First-principles data

ordered AlP0.5As0.5 [P-4m2] / DFT-LDA / average volume per atom 21.2 Å^3/atom
YAlGe [Cmcm] / DFT-LDA / average volume per atom 19.2 Å^3/atom; vs experiment: volume = 20.31 Å³/atom (diffraction)
ordered Zr0.5Ti0.5Se2 [P-3m1] / PBE+D3(BJ) / single-crystal elastic constant C33 55.05 GPa / single-crystal elastic constant C44 18.03 GPa / Voigt-Reuss-Hill Poisson ratio ν_VRH 0.209
Ni / DFT-LDA / average volume per atom 10.0 Å^3/atom; vs experiment: volume = 10.94 Å³/atom (diffraction)
Fe2SbTe [P-6m2] / r2SCAN meta-GGA / density of states within about 0.4 eV of the Fermi energy 0.868 states/eV per atom / electron spin polarization in an energy window around EF -38.71 % / largest single-site spin moment (m_max) 1.949 μB
Pd / MS2 / average volume per atom 14.6 Å^3/atom; vs experiment: volume = 14.75 Å³/atom (diffraction)
ordered Cd0.25Mg0.75S [Cm] / WC / ΔHf -1.25 eV/atom
ordered Ta0.25Nb0.75As0.5P0.5 [Pmm2] / DFT (PBEsol) / average volume per atom 16.3 Å^3/atom
SnPbGeSi [P-4m2], periodic 4/4 multilayer / SevenNet-0 (machine-learned potential) / ΔHf 0.27 eV/atom
PdPtSi2 [P21/m], periodic 1/1 multilayer / DFT (PBEsol) / average volume per atom 14.7 Å^3/atom
Ca4AsPO [I4mm], periodic 1/1 multilayer / PBE0@PBE / theoretical energy gap 2.83 eV
RuPtNi2Ge4 [Pm] / r2SCAN meta-GGA (remark: doubtful: it includes the strain energy of another functional's geometry) / ΔHf -0.33 eV/atom
NbOS, sheet, bilayer, 180° twist, O above a hollow site / PBE+D3(BJ) (remark: doubtful) / WF 5.99 eV
La2MnCoSi2 [P-4m2] / BLYP (remark: doubtful: it includes the strain energy of another functional's geometry) / ΔHf -0.41 eV/atom
Ni4GaGeAl2 [P4/mmm], periodic 1/1 multilayer / DFT (PBE) / average volume per atom 12.3 Å^3/atom
ordered K0.5Na0.5LiTe [Pmma], periodic 1/1 multilayer / DFT (PBEsol) / conduction-band effective mass 0.24 m_e
WSSe, sheet, bilayer, parallel stacking, Se over S / LDA+SOC (remark: doubtful) / ionisation energy 5.79 eV
PbTl2GeTe2, sheet / PBE+D3(BJ) (remark: doubtful) / WF 5.23 eV
ordered Hg0.5Zn0.5Se0.5Te0.5 [P3m1] / SevenNet-0 (machine-learned potential) / average volume per atom 30.2 Å^3/atom
ordered Hf0.25Zr0.25Ti0.5Ge [Pmm2], periodic 2/2 multilayer / rev-vdW-DF2 / average volume per atom 17.9 Å^3/atom
ZrSnS3Te [P21], periodic 4/4 multilayer / DFT (PBEsol) (remark: doubtful) / reciprocal of the direction-averaged inverse hole effective mass 2.414 m_e
TiNbRu4Al2 [P4/mmm], periodic 2/2 multilayer / SevenNet-0 (machine-learned potential) / average volume per atom 14.5 Å^3/atom
HfSn3Se4S4 [R3m], periodic 1/1 multilayer / MACE-MPA-0 (machine-learned potential) / Voigt–Reuss–Hill shear modulus 20.26 GPa / aggregate Young's modulus Y (VRH) 50.06 GPa / maximum phonon frequency at Γ (simulation cell) 297.6 1/cm / Voigt-Reuss-Hill Poisson ratio ν_VRH 0.235 / longitudinal sound velocity vl (polycrystalline) 3.348 km s⁻¹ / polycrystalline transverse sound velocity 1.969 km s⁻¹
GeSiCSn [P3m1] / PET-MAD-S 1.6 (machine-learned potential) / average volume per atom 18.5 Å^3/atom
Li3PS4 [I-42m] / DFT (PBE) / ΔHf -0.94 eV/atom
Mg2CdAs2 [P-4m2] / MACE-MPA-0 (machine-learned potential) / Voigt–Reuss–Hill shear modulus 21.60 GPa / aggregate Young's modulus Y (VRH) 57.00 GPa / single-crystal elastic constant C11 87.87 GPa / single-crystal elastic constant C12 32.74 GPa / single-crystal elastic constant C13 35.73 GPa / single-crystal elastic constant C33 90.32 GPa
HfSTe, sheet / DFT (PBE) / WF 4.72 eV
rhombohedral NiSe / DFT (PBEsol) / average volume per atom 15.3 Å^3/atom; vs experiment: NiSe (P63/mmc): volume = 15.55 Å³/atom (diffraction)
Bi2Se2Te, sheet, bilayer, parallel stacking, Se over Bi / PBE+rVV10L / electron affinity 4.75 eV
ordered MgSn0.5Si0.5O3 [R3] / rigid-ion Morse (force field) / Voigt–Reuss–Hill shear modulus 94.21 GPa / aggregate Young's modulus Y (VRH) 245.7 GPa / single-crystal elastic constant C11 360.0 GPa / single-crystal elastic constant C12 141.5 GPa / single-crystal elastic constant C13 132.0 GPa / single-crystal elastic constant C33 348.2 GPa
AlGaPAs [P-4m2], 4 + 4 superlattice / HSE06@PBE / theoretical energy gap 1.77 eV
SrMnO3 [P63/mmc] / TASK / largest single-site spin moment (m_max) 3.040 μB; vs experiment: SrMnO3 (Pm-3m): ordered moment = 2.6 μB (for Mn, 77 K, neutron diffraction)